Computed values

- Cu₃InAlO₆ (R3m): SevenNet-l3i5 (machine-learned potential) Voigt–Reuss–Hill shear modulus 18.36 GPa, modulus of elasticity (Hill average) 52.92 GPa, C11 185.3 GPa, C12 128.1 GPa, C13 129.9 GPa, C33 202.2 GPa
- CdMnTe₂ (R3̄m): MACE-MPA-0 (machine-learned potential) Voigt–Reuss–Hill shear modulus 18.63 GPa, modulus of elasticity (Hill average) 49.35 GPa, C11 70.09 GPa, C12 27.61 GPa, C13 37.97 GPa, C33 76.55 GPa
- GaNO₄ (I4̄), in the unit cell of AlNO₄: DFT-PBE computed direct band gap 5.120 eV
- Hf₃V₂Se₁₀ (P3̄m1), (0001) biaxial strain, ε = +3%: PBE+D3(BJ) ε_⊥ (normal to the (0001) plane) -1.388 %
- ordered In₀.₅Ga₁.₅O₃ (R3), uniaxial strain ∥ [0001]: -2.25%: DFT-PBEsol average volume per atom 10.3 Å^3/atom
- B2 IrAl (Pm-3m): DFT (LDA) compression modulus 263 GPa
- Ru₃Co₄Ni (Amm2): revPBE (remark: doubtful: it includes the strain energy of another functional's geometry) heat of formation 0.15 eV atom⁻¹
- ScSnGeSbSe5 (P3m1), +2% biaxial strain in the (0001) plane, other dimensions held: optB88-vdW (remark: doubtful: it includes the strain energy of another functional's geometry) E_strained − E_unstrained 7.087 meV atom⁻¹
- ordered HgS₀.₅Se₀.₅ (P3m1), uniaxial strain ∥ [0001]: -1%: DFT-r2SCAN (remark: without LO-TO splitting) top zone-centre optical mode 241 cm^-1
- SrCaIrO₄ (I4mm): DFT-PBE average volume per atom 13.7 Å^3/atom
- ordered Hf₀.₅Zr₀.₅S₂ (P2/m), (100) biaxial strain, ε_∥ = +2%, ε_⊥ = 0: r²SCAN+rVV10 directional harmonic mean hole mass ⟨1/m_h*⟩⁻¹ 0.730 m₀
- NbW₂Mo₃ (Cmm2), (010) biaxial strain, ε = -3%: DFT-r2SCAN DOS near E_F (about ±0.2 eV) 0.475 states/eV per atom, E_strained − E_unstrained 48.23 meV atom⁻¹, mean in-plane stress (negative in compression) -16.24 GPa
- IrPtNi2Si4 (Pm): PET-OMat-S (machine-learned potential) Voigt–Reuss–Hill shear modulus 84.05 GPa, modulus of elasticity (Hill average) 217.9 GPa, Hill-averaged Poisson ratio 0.296, isotropic aggregate V_P 5.537 km/s, transverse wave speed c_T in a polycrystalline solid 2.980 km/s, Debye temperature from elastic wave velocities 415.6 K
- AlB2N2P (P-6m2): PET-OMat-S+D3(BJ) (machine-learned potential) (remark: without LO-TO splitting) top zone-centre optical mode 1245 cm^-1
- InAl5As6 (P3m1), +3.6% shear strain between [1-100] and [11-20]: MS2 directional harmonic mean hole mass ⟨1/m_h*⟩⁻¹ 0.287 m₀
- PtCuAl4 (P4/mmm): MACE-MPA-0 (machine-learned potential) Voigt–Reuss–Hill shear modulus 40.63 GPa, modulus of elasticity (Hill average) 108.0 GPa, C11 183.9 GPa, C12 38.23 GPa, C13 79.75 GPa, C33 199.0 GPa
- PbCr₂GeO₆ (P4mm): DFT (LDA) (remark: doubtful: it includes the strain energy of another functional's geometry) heat of formation -1.82 eV atom⁻¹
- KLi₂BN₂ (I4/mmm): DFT (LDA) m_e* 0.51 m₀
- AlB₃N₄ (Pmm2), under 3 GPa: PBE+D3(BJ) (remark: doubtful) directional harmonic mean hole mass ⟨1/m_h*⟩⁻¹ 1.129 m₀
- CdCoCl₄ (C2/m), (100) biaxial strain, ε = +1.2%: rev-vdW-DF2 longest Co bond length in the first coordination shell 2.467 Å, ε_⊥ (normal to the (100) plane) -1.019 %
- Ti₂CGe (P6₃/mmc), in the unit cell of Ti₂CSn: DFT-r2SCAN mean NN distance 2.356 Å, average of the 12 shortest interatomic distances from the Ge site 3.039 Å
- Ge₂N₂O (Cmc2₁): PBE0 computed direct band gap 4.984 eV
- CuAlBr4 (C2/m): DFT (LDA) average volume per atom 23.2 Å^3/atom; vs measured: CuAlBr4 (P-42c): volume 29.04 Å³/atom (293 K, diffraction)
- GeC (germanium carbide) (Cm), ε = +2.4% along [010], all other strain components zero: PET-OMAD-S (machine-learned potential) E_strained − E_unstrained 6.607 meV atom⁻¹, uniaxial stress (tension positive) 6.823 GPa
- ordered W₀.₂₅Mo₀.₇₅S₂ (Imm2): rev-vdW-DF2 density 5.635 g cm⁻³, mean NN distance 2.410 Å, unit-cell edge length a 3.168 Å, b 24.68 Å, c 5.488 Å, average of the 3 shortest interatomic distances from the S site 2.411 Å
- WHfS₄ (P3̄m1): DFT-r2SCAN (remark: doubtful: it includes the strain energy of another functional's geometry) heat of formation -1.17 eV atom⁻¹
- Hf2GeTiO8 (Pmm2): DFT-PBEsol average volume per atom 10.4 Å^3/atom
- ordered SnS₁.₅Se₀.₅, 2D form: DFT-PBEsol computed energy gap 1.10 eV
- ordered CsHf₀.₅Ti₀.₅Br₃ (P3̄m1): BLYP DOS near E_F (about ±0.2 eV) 0.300 states/eV per atom, DOS spin polarization near E_F -16.73 %, maximum local spin moment 1.216 Bohr magnetons
- KNiTiF₇ (Cmcm): DFT-r2SCAN magnetization M 0.20 Bohr magnetons per atom
- YScBN₃ (Pm): DFT-r2SCAN density 4.008 g cm⁻³, mean NN distance 1.816 Å, unit-cell edge length a 5.793 Å, b 2.996 Å, c 9.148 Å, lattice parameter β (conventional cell) 103.0 degrees
- Na₃AsS₄ (sodium tetrathioarsenate) (I4̄3m), in the unit cell of Na₃PS₄: DFT-PBEsol static dielectric constant ε_0 10.9